{"compound": "MnIrB2P2", "space_group": "P1, triclinic", "method": "DFT (r2SCAN)", "remark": "doubtful: it includes the strain energy of another functional's geometry", "heat of formation [eV/atom]": -0.04}
{"compound": "ordered InP0.5As0.5", "space_group": "P3m1, trigonal", "method": "DFT (r2SCAN)", "remark": "without LO-TO splitting", "maximum zone-center phonon frequency (no LO-TO splitting) [cm-1]": 328}
{"compound": "SnS2", "space_group": "Fd-3m, cubic", "method": "DFT (r2SCAN)", "unit-cell parameter a [angstrom]": 10.44, "ρ [g cm⁻³]": 4.274, "⟨dNN⟩ [angstrom]": 2.578, "experiment": "SnS2 (P-3m1): density = 4.6 g/cm³"}
{"compound": "ZrMoNiSi2", "space_group": "I-4m2, tetragonal", "method": "DFT (PBE)", "heat of formation [eV/atom]": -0.49}
{"compound": "ordered ZnS0.5Se0.5", "space_group": "P-4m2, tetragonal", "system": "ε_biax = +1.5% in the (001) plane", "method": "HSE06@PBE", "computed minimum direct band gap [eV]": 2.624}
{"compound": "BiSbTe3", "system": "2D form", "method": "DFT (r2SCAN)", "remark": "doubtful", "ionization potential (IP) [eV]": 5.37}
{"compound": "NaGaI4", "system": "sheet, on the lattice of NaAlI4", "method": "DFT (r2SCAN)", "ionization potential (IP) [eV]": 6.18}
{"compound": "Li4Nb3V5O16", "space_group": "Cm, monoclinic", "method": "PBE+U", "net spin moment [μB/atom]": 0.09}
{"compound": "Ti2Fe12Ni9Si6", "space_group": "Fm-3m", "method": "DFT (PBE)", "cell volume per atom [Å3/atom]": 12.1}
{"compound": "Co2Pt2GeSi3", "space_group": "Pm, monoclinic", "method": "DFT (PBEsol)", "N(E) within ~0.2 eV of EF [states/eV per atom]": 0.234}
{"compound": "VO2", "space_group": "I4/mmm, tetragonal", "system": "ε_biax = -1% in the (100) plane", "method": "DFT (PBEsol)", "N(E) within ~0.4 eV of EF [states/eV per atom]": 0.512, "near-EF spin polarization [%]": 43.58, "highest spin moment of any atom [μB]": 0.706, "E(ε) − E(0) [meV per atom]": 0.549, "half-trace of the in-plane stress tensor (compression negative) [GPa]": -0.328}
{"compound": "LiGaS2", "space_group": "P3m1", "method": "DFT (PBE)", "remark": "without LO-TO splitting", "maximum zone-center phonon frequency (no LO-TO splitting) [cm-1]": 452}
{"compound": "Hf3ZrO8", "space_group": "P-42m", "system": "-3.6% biaxial strain in the (001) plane, other dimensions held", "method": "PET-MAD-S 1.6+D3(BJ) (machine-learned potential)", "remark": "without LO-TO splitting", "maximum zone-center phonon frequency (no LO-TO splitting) [cm-1]": 793}
{"compound": "Pt2Mo-type VNi2", "space_group": "Immm, orthorhombic", "system": "ε_biax = -1% in the (100) plane", "method": "PET-OMAD-S (machine-learned potential)", "cell volume per atom [Å3/atom]": 10.9, "experiment": "unstrained VNi2 (Immm): volume = 11.57 Å³/atom (diffraction)"}
{"compound": "InGa4P4Sb", "space_group": "R3m, rhombohedral", "system": "ε_[0001] = -0.5%, uniaxial", "method": "PET-OMAD-S (machine-learned potential)", "cell volume per atom [Å3/atom]": 22.6}
{"compound": "In2O3", "space_group": "P-4m2", "system": "on the lattice of Gd2O3", "method": "DFT (r2SCAN)", "lowest zone-center optical phonon frequency (negative if imaginary) [cm-1]": -163.8}
{"compound": "ordered Hg0.25Zn0.75S", "space_group": "Pm, monoclinic", "system": "ε_biax = +3% in the (010) plane", "method": "DFT (r2SCAN)", "cell volume per atom [Å3/atom]": 21.8}
{"compound": "hcp Li", "space_group": "P63/mmc", "system": "-2% uniaxial strain along [11-20]", "method": "DFT (PBE)", "remark": "without LO-TO splitting", "maximum zone-center phonon frequency (no LO-TO splitting) [cm-1]": 300}
{"compound": "K2V5O13", "space_group": "I4mm", "method": "PBE+U", "heat of formation [eV/atom]": -2.39}
{"compound": "ZnSnO2", "space_group": "P4mm", "method": "rev-vdW-DF2", "ρ [g cm⁻³]": 5.546, "⟨dNN⟩ [angstrom]": 2.076, "unit-cell parameter a [angstrom]": 3.888, "cell parameter along the c axis [angstrom]": 17.12, "average of the 4 shortest interatomic distances from the Zn site [angstrom]": 2.018}
{"compound": "InVSe4", "space_group": "P21/c, monoclinic", "system": "without spin polarization", "method": "DFT (PBEsol)", "cell volume per atom [Å3/atom]": 20.9}
{"compound": "B2NP", "space_group": "C2/m, monoclinic", "method": "DFT (r2SCAN)", "average electron effective mass [m0]": 0.25}
{"compound": "CaCr2Ga2O7", "space_group": "C2/c, monoclinic", "method": "PBE+U", "unit-cell parameter a [angstrom]": 13.52, "unit cell dimension b [angstrom]": 9.143, "cell parameter along the c axis [angstrom]": 5.751, "β (conventional cell) [degrees]": 102.7}
{"compound": "GaTiO3", "space_group": "R-3, rhombohedral", "method": "DFT (PBEsol)", "N(E) within ~0.2 eV of EF [states/eV per atom]": 0.586}